Calculated properties

Q: What does HSE give for orthorhombic K8Au4P2BiSb (Imm2, No. 44)?
A: The calculated band gap is 1.52 eV.

Task: estimate the optB88-vdW result for an atomically thin sheet of hexagonal WSTe (P6_3mc, No. 186) (1-layer-thick film).
Answer: cleavage energy 0.50 J/m2

Task: estimate the GGA-PBEsol result for O substituting for N (site 2 of 3) in Nb6CN5 (P-6m2) (1 in 20).
Answer: density of states within about 0.4 eV of the Fermi level 0.251 states/eV per atom

Q: What does r2SCAN+rVV10 give for rhombohedral Fe2Ce5B6 (R-3m, No. 166) (remark: doubtful: this method may have relaxed the cell to another structure than the given one)?
A: The density of states within about 0.4 eV of the Fermi level is 0.959 states/eV per atom.

Task: estimate the GGA-PBEsol result for the (001) facet of orthorhombic TiGdO3 (thickness t = 8.0 Å).
Answer: work function 2.94 eV

Task: estimate the GGA-PBEsol result for the (100) facet of orthorhombic ordered Cd0.2Hg0.8Se0.6Te0.4 (Imm2, No. 44) (thickness t = 8.9 Å).
Answer: calculated band gap 0.56 eV

Q: What does HSE give for the (010) facet of monoclinic SnTa2O6 (C2/m, No. 12) (thickness t = 7.7 Å)?
A: The calculated smallest direct gap is 3.680 eV.

Task: estimate the DFT-LDA result for rhombohedral AlCu4Ni2 (R3m, No. 160).
Answer: net moment 0.03 μB/atom

Q: What does GGA-PBEsol give for tetragonal ordered TiPdNiIn0.5Al0.5 (P-4m2, No. 115)?
A: The density of states within about 0.4 eV of the Fermi level is 0.769 states/eV per atom.

Task: estimate the PET-OMat-S (machine-learned potential) result for a neutral rhodium vacancy defect in hexagonal CoRh3 (P6_3/mmc, No. 194) (24-atom host supercell, Co-rich regime).
Answer: defect formation energy 1.75 eV

Q: What does r2SCAN+D4+SOC give for a neutral gallium-on-indium antisite in tetragonal Ga3In4Ba (P4/mmm, No. 123) (32-atom host supercell, chemical potentials taken from the elemental phases) (remark: doubtful: it includes the strain energy of another functional's geometry)?
A: The defect formation energy is 0.15 eV.

Task: estimate the r²SCAN result for cubic MgS (I-43m, No. 217).
Answer: volume 28.3 Å³/atom
In experiments on MgS (Fm-3m), the volume is 17.61 Å³/atom (diffraction).

Task: estimate the r2SCAN+D3(BJ) result for a neutral Zr-on-Sn antisite (site 3 of 4) in ZrSn4S4Se6 (P3m1) (45-atom cell).
Answer: mean outward shift of the defect site's first shell of neighbours 0.009 Å and largest shift of a host atom 0.090 Å

Q: What does GGA-PBEsol give for Bi substituting for Sn (next to 4 Si) in SnGe2Si4 (Cm) (1 in 6)?
A: The calculated gap between filled and empty levels is 0.000 eV.

Q: What does r²SCAN give for the (111) facet of cubic Ag2Pd6B (Fm-3m, No. 225) (thickness t = 9.3 Å)?
A: The surface energy is 1.29 J/m2.

Task: estimate the mBEEF result for rhombohedral Cr3WHf2 (R-3m, No. 166) (remark: doubtful: it includes the strain energy of another functional's geometry).
Answer: energy of formation 0.08 eV/atom

Task: estimate the GGA-PBEsol result for the (110) surface of WNi3Zn2 (P4/mmm) (5.6 Å film).
Answer: surface energy 2.42 J/m2

Task: estimate the HSE result for an indium-for-aluminum substitution in trigonal AlCrF6 (P-31c, No. 163) (on 1 of 6 sublattice sites) (remark: doubtful: it includes the strain energy of another functional's geometry).
Answer: substitution energy 4.57 eV

Task: estimate the BEEF-vdW result for the (100) facet of orthorhombic SnAu2Ba2 (Immm, No. 71) (thickness t = 9.5 Å) (remark: doubtful).
Answer: density of states within about 0.2 eV of the Fermi level 0.552 states/eV per atom

Q: What does HISS give for S substituting for I (site 1 of 2) in a sheet of ZrI2 (1 in 24) (remark: doubtful)?
A: The electron affinity is 3.62 eV.

Task: estimate the r²SCAN result for monoclinic ordered Na0.5Li0.5O (Cm, No. 8) (remark: doubtful: the cell and its end members may not have kept one structure).
Answer: energy of mixing from LiO and NaO in the C2/m structure -4.575 meV/atom

Q: What does MS-B86bl give for tetragonal Al2CuNi3 (P4/mmm, No. 123) (remark: doubtful: it includes the strain energy of another functional's geometry)?
A: The energy of formation is -0.47 eV/atom.

Q: What does GGA-PBEsol give for tetragonal AuMn2Zr3 (P4/mmm, No. 123)?
A: The lowest optical phonon at the zone centre (negative if imaginary) is 47.35 cm⁻¹.

Task: estimate the PET-OMAD-S (machine-learned potential) result for the (010) surface of CaZnAs (C2/m) (10.5 Å film).
Answer: surface energy 0.65 J/m2